Simulation summary

formula & symmetry & theory & cell volume per atom [Å3/atom] & experimental value \\
\hline
YNiAl & Pnma, no. 62 & PBEsol & 17.6 & - \\
WMoSe4 & Cmc21 & r²SCAN & 24.0 & - \\
W2Ni15GaSb2 & R-3m & r²SCAN & 11.9 & - \\
TaW2 & Cmcm, no. 63 & r²SCAN & 16.5 & - \\
Ti2CuHg & P4/nmm & r²SCAN & 16.5 & - \\
Mn13Ge2I24 & P1 & r2SCAN+U+rVV10 & 33.6 & - \\
Y3TaO7 & C222_1, no. 20 & r²SCAN & 13.3 & volume 13.17 Å³/atom (diffraction) \\
SrRh & Pnma, no. 62 & r²SCAN & 27.4 & - \\
Mg7Ga8SnSe12S8 & Pc & HSE06+D3 & 21.6 & - \\
Sr2Ta2O7 (strontium pyrotantalate) & Cmcm, no. 63 & r2SCAN+rVV10 & 13.9 & Sr2Ta2O7 (Cmc21): volume 13.84 Å³/atom (diffraction) \\
Ta3Ru & Pm-3n, no. 223 & r²SCAN & 16.9 & - \\
FeNiSn & Cmcm, no. 63 & r²SCAN & 14.5 & - \\
Ni2Cu2Zn3 & I4/mmm, no. 139 & r²SCAN & 11.8 & - \\
KLa2AgTe4 & P2_1/c, no. 14 & r²SCAN & 36.7 & - \\
BaSr4Zn2TiN6 & P4/nmm & r²SCAN & 18.2 & - \\
LiAg24Ca7F48 & Cm, no. 8 & r²SCAN & 15.7 & - \\
YTa3C4 & R-3m & PBEsol & 11.8 & - \\
Cu2SiS3 & C2, no. 5 & r²SCAN & 17.4 & - \\
V2W3O14 & Pmmn, no. 59 & r2SCAN+D4 & 13.2 & - \\
Cs6Cu12ScTi2Mo2ReTe8Se12S4 & C2 & r²SCAN & 31.8 & - \\
Ta7Nb2Au4C6 & P2/m, no. 10 & r²SCAN & 13.9 & - \\
SrPdO3 & Pnma, no. 62 & r2SCAN+rVV10 & 12.3 & - \\
SnNb2O6 & R3 & r²SCAN & 16.9 & SnNb2O6 (C2/c): volume 12.87 Å³/atom (diffraction) \\
CuAl4P7 & I4_1/a, no. 88 & r2SCAN+rVV10 & 20.0 & - \\
Ba10LaMoSn4P12 & P1, no. 1 & r2SCAN+rVV10 & 31.0 & - \\
Ti4Co7Ge4 & P-43m, no. 215 & r²SCAN & 12.7 & - \\
LiMg2Al2PTe4 & C2, no. 5 & r²SCAN & 29.1 & - \\
Ra2InSb2F & P42/mcm & r²SCAN & 35.2 & - \\
MAX-phase Hf2GeC & - & r²SCAN & 15.8 & - \\
Ho5Tm3Ir2Ga2 & F-43m & r²SCAN & 24.3 & - \\
Ba7Ca16CdBr48 & Cm, no. 8 & r2SCAN0 & 36.8 & - \\
NaReO4 & I41/a & r2SCAN+rVV10 & 13.3 & - \\